Simulation summary

## cristobalite-type boron arsenate (I-4, no. 82)
LDA results
mean atomic volume: 11.0 Å3/atom
lab value: volume = 11.26 Å³/atom (diffraction)